DFT results

compound & symmetry & system & theory & remark & result & experimental value \\
\hline
Ca2Ba2P2O & I4/mmm & - & vdW-DF2 & - & cell volume per atom 27.5 Å³/atom & - \\
BiNi4In4Sb3 & P-43m & - & SOGGA & - & cell volume per atom 19.9 Å³/atom & - \\
SrAlGaB2O7 & R3 & +1.5% biaxial strain in the (0001) plane & r2SCAN0 & - & theoretical min. direct gap 7.196 eV; ΔE vs. the undeformed cell 3.788 meV/atom; average in-plane stress (σ_xx + σ_yy)/2 (tensile > 0) 2.876 GPa & - \\
rutile VO2 & P42/mnm & at 5 gigapascals & DFT-r2SCAN & - & magnetic moment 0.33 μ_B/atom & - \\
AlIn4N5 & R3m & - & DFT-PBEsol & - & modulus of rigidity (Hill average) 57.76 GPa; Hill-averaged Young's modulus 152.9 GPa; elastic constant C11 235.2 GPa; elastic constant C12 101.7 GPa; elastic constant C13 87.26 GPa; elastic constant C33 281.9 GPa & - \\
Sr2AsBr & R-3m & - & DFT-PBEsol & doubtful & electron band mass 0.41 mₑ & - \\
WMo2S5Te & P3m1 & +1% biaxial strain in the (0001) plane & SevenNet-l3i5+D3(BJ) (machine-learned potential) & - & ΔE vs. the undeformed cell 2.515 meV/atom; average in-plane stress (σ_xx + σ_yy)/2 (tensile > 0) 2.171 GPa & - \\
SrHfV2O8 & C2/m & +0.75% uniaxial strain along [001] & PET-OMat-S (machine-learned potential) & - & ΔE vs. the undeformed cell 0.203 meV/atom; uniaxial stress (+ tensile, − compressive) 0.534 GPa & - \\
GaS & R-3m & [11-20]–[0001] shear strain: +2.25% & PBEsol+D3(BJ) & - & lowest Γ-point phonon frequency excluding acoustic modes (imaginary reported as negative) 70.04 cm-1 & - \\
InRu2Hf & Immm & - & DFT-HSE06 & - & cell volume per atom 16.5 Å³/atom & - \\
zinc blende ZnS & - & - & DFT-r2SCAN & without LO-TO splitting & highest-frequency Γ mode without LO–TO splitting 273 cm-1 & highest zone-centre phonon 277 cm⁻¹ (Raman scattering at room temperature) \\
Ti3ZrN2 & Amm2 & - & DFT-PBEsol & - & cell volume per atom 13.0 Å³/atom & - \\
InMoHf2 & P4/mmm & at 2 gigapascals & DFT-HSE06 & - & cell volume per atom 19.8 Å³/atom & - \\
Ru3IrSr8 & Pm-3m & - & OFR2 & - & formation energy from the elements 0.41 eV per atom & - \\
YbCs2Cl4 & I4/mmm & - & DFT-PBEsol & without LO-TO splitting & highest-frequency Γ mode without LO–TO splitting 248 cm-1 & - \\
SnZnCuLiS2Se2 & P1 & - & DFT-PBEsol & - & cell volume per atom 21.6 Å³/atom & - \\
In2SrP2 & P63/mmc & - & SCAN+rVV10 & - & cell volume per atom 25.9 Å³/atom & volume 25.86 Å³/atom (90 K, diffraction) \\
TaW2B6 & R-3m & - & RPA@r2SCAN & - & formation energy from the elements -0.27 eV per atom & - \\
BeKP & P-6m2 & - & PET-MAD-S 1.6 (machine-learned potential) & without LO-TO splitting & highest-frequency Γ mode without LO–TO splitting 598 cm-1 & - \\
Hg2Mg2Se3Te & R3m & -1% (11-20) biaxial strain & DFT-r2SCAN & - & cell volume per atom 29.3 Å³/atom & - \\
VGe2W3 & P4/mmm & - & r2SCAN+SOC & - & cell volume per atom 14.9 Å³/atom & - \\
C2H6Zn & P21/c & at 0.5 GPa & HSE06+D3 & - & theoretical min. direct gap 5.739 eV & - \\
CdInSb & P63mc & - & DFT-HSE06 & - & bulk modulus K 37 GPa & - \\
InCu4Sr & F-43m & - & DFT-r2SCAN & - & crystal density 7.635 g/cm³; average nearest-neighbour interatomic distance 2.724 Å; a 7.351 Å; average distance from the Sr site to its 16 nearest neighbors 3.084 Å & - \\